Calculated properties

Compound; Space group; System; Theory; Result; measured
beta-quartz silica; -; -; DFT-PBEsol; static dielectric constant 4.6; SiO2 (amorphous, fused quartz): static permittivity = 3.9 (at 1 MHz)
silver zinc tin sulfide (Ag2ZnSnS4); #31; -; DFT-PBEsol; bulk modulus 65 GPa; -
ordered Ta0.5Nb0.5N; #187; -; PET-OMat-S (machine-learned potential); lowest optical phonon at the zone centre (negative if imaginary) 169.0 cm⁻¹; -
MgCo6Ge6 (magnesium cobalt germanide); #191; ε_biax = -0.5% in the (10-10) plane; DFT-PBE; volume 13.1 Å³ per atom; unstrained MgCo6Ge6 (P6/mmm): volume = 13.27 Å³/atom (diffraction)
intermetallic Co2Pt3Ni; #12; ε_biax = -0.5% in the (001) plane; DFT-PBEsol; "density of states within about 0.2 eV of the Fermi level 1.086 states/eV per atom; spin polarisation near the Fermi level -63.54 %; largest spin moment on one atom 1.860 μB; energy relative to the unstrained cell 0.787 meV/atom; mean in-plane stress, positive in tension -1.946 GPa"; -
PtRhNiAl3; P3m1; -; SevenNet-0 (machine-learned potential); lowest optical phonon at the zone centre (negative if imaginary) 53.63 cm⁻¹; -
intermetallic LiRhIn2; #225; -; DFT-PBE; "elastic constant C44 62.90 GPa; Poisson's ratio (Hill average) 0.318; longitudinal speed of sound in a polycrystal 4.147 km/s; transverse speed of sound in a polycrystal 2.142 km/s; elastic Debye temperature 275.6 K"; -
diamond-cubic Ge; Fd-3m; -; MACE-MPA-0 (machine-learned potential); "shear modulus (Hill average) 42.40 GPa; Young's modulus (Hill average) 106.7 GPa; elastic constant C11 112.2 GPa; elastic constant C12 53.99 GPa; elastic constant C44 54.55 GPa; Poisson's ratio (Hill average) 0.258"; shear modulus = 55.7 GPa (isotropic average), Young's modulus = 128 GPa, C11 = 128.9 GPa (single crystal, 300 K), C12 = 47.9 GPa (diamond, single crystal), C44 = 67 GPa (diamond, single crystal), Poisson's ratio = 0.278 (diamond cubic, 125 to 375 K)
B2NAs; #115; -; DFT-r2SCAN; "elastic constant C33 461.0 GPa; elastic constant C44 193.8 GPa; Poisson's ratio (Hill average) 0.159; Vickers hardness (empirical estimate) 27.55 GPa; longitudinal speed of sound in a polycrystal 9.686 km/s; transverse speed of sound in a polycrystal 6.170 km/s"; -
ordered Ta0.5Nb0.5Co3; #123; [100] axis strained uniaxially by -2%; DFT (LDA); "density of states within about 0.2 eV of the Fermi level 0.995 states/eV per atom; energy relative to the unstrained cell 3.484 meV/atom; uniaxial stress, positive in tension -5.354 GPa"; -
Sn2SeTe; Amm2; +3% biaxial strain in the (001) plane; DFT (LDA); "energy relative to the unstrained cell 19.19 meV/atom; mean in-plane stress, positive in tension 3.429 GPa"; -
Cs3K3CoO4 (cesium potassium cobalt oxide); #186; -; PBE+U; volume 23.5 Å³ per atom; -